DFT results

With DFT (r2SCAN), we obtain for cubic ErAuCu4 in F-43m a magnetic moment of 0.48 μB per atom.
Calculations on trigonal ordered HgPbS0.5Se1.5 in P3m1 with hybrid DFT (HSE06) yield a volume of 33.3 Å³ per atom.
With DFT (PBEsol), we obtain for tetragonal Cs2IrBr5 in P4/mmm a density of states within about 0.2 eV of the Fermi level of 0.943 states/eV per atom.
With DFT (r2SCAN), we obtain for triclinic BaSc2Te4O12 in P-1 a volume of 16.9 Å³ per atom.
Calculations on chalcopyrite AuInSe2 (constrained to the AgInSe2 lattice) with TM yield a calculated band gap of 0.00 eV.
With DFT (PBEsol), we obtain for tetragonal Mn2Ga5 in P4/mbm ((110) plane strained biaxially by +3.6%) a density of states within about 0.4 eV of the Fermi level of 0.482 states/eV per atom, a spin polarisation near the Fermi level of -13.05 %, a largest spin moment on one atom of 2.403 μB and a mean in-plane stress, positive in tension of 7.768 GPa. In the lab, unstrained Mn2Ga5 (P4/mbm) shows an ordered moment of 1.777 μB (for Mn, neutron diffraction).
Calculations on 1T-titanium(IV) telluride (+1% uniaxial deformation along [11-20]) with DFT (LDA) yield a volume of 24.5 Å³ per atom. Measurements on unstrained TiTe2 (P-3m1) find a volume of 26.76 Å³/atom (diffraction).
With DFT (PBEsol), we obtain for rhombohedral ScFeO3 in R-3c a density of states within about 0.2 eV of the Fermi level of 0.533 states/eV per atom, a spin polarisation near the Fermi level of -98.46 % and a largest spin moment on one atom of 0.874 μB. Experiment gives ScFeO3 (R3c) an ordered moment of 3.71 μB (for Fe, roughly, at 5 K).